Calculated properties

Gd3Sc2Al3O12 (Ia-3d, No. 230) by an estimate of Ce³⁺'s light (PBEsol ΔSCF and a learned potential's force constants, scaled to measurement) -> predicted energy of the 5d–4f luminescence of Ce³⁺ 2.46 eV
BaB4 (I4/mmm) by r2SCAN+rVV10 -> net magnetic moment μ 0.00 Bohr magnetons per atom
breithauptite (NiSb) (P63/mmc), (20-21) surface, no spin by DFT-PBEsol -> work function φ 4.58 eV
silicon nitride (P6/m, No. 175), face: (1 0 0) by DFT-r2SCAN -> surface energy γ of the (100) face with its energetically favored termination 1.51 J m⁻²
Sr4Ru7P8 (P42/mmc, No. 131) by SCAN -> net magnetic moment μ 0.00 Bohr magnetons per atom
CsNaZr6Co2P4S4 (R-3m, No. 166) by DFT-r2SCAN -> net magnetic moment μ 0.00 Bohr magnetons per atom
La6Cu7Sb8 (R3), (02-21) surface by DFT-r2SCAN -> surface formation energy 0.91 J m⁻²
BeB2O4 (I-4), (102) surface by DFT-r2SCAN -> surface formation energy 1.41 J m⁻²
K2MgTe2 (Ibam, No. 72) by DFT-r2SCAN -> E_form -1.25 eV atom⁻¹
RbHf4Ta2N9 (Cmcm) by DFT-r2SCAN -> E_form -1.54 eV atom⁻¹
ZnInO(PO4) (Pnma) by r2SCAN+rVV10 -> density 5.08 g cm⁻³, energy relative to competing phases 11 meV per atom, cohesive energy (E_coh) 4.90 eV atom⁻¹
LiCu3Cd6Ga4S14 (C2, No. 5) by DFT-r2SCAN -> E_form -0.77 eV atom⁻¹
LiMoIn26P26 (F-43m, No. 216) by DFT-HSE06 -> calculated band-gap energy 0.40 eV
K2Cd2AsI3 (P-4m2, No. 115) by r2SCAN+rVV10 -> energy relative to competing phases 44 meV per atom
In4AsP3 (P63mc) by r2SCAN+rVV10 -> E_form -0.35 eV atom⁻¹
NaAlSi2N4 (Pc, No. 7) by r2SCAN+rVV10 -> calculated band-gap energy 3.90 eV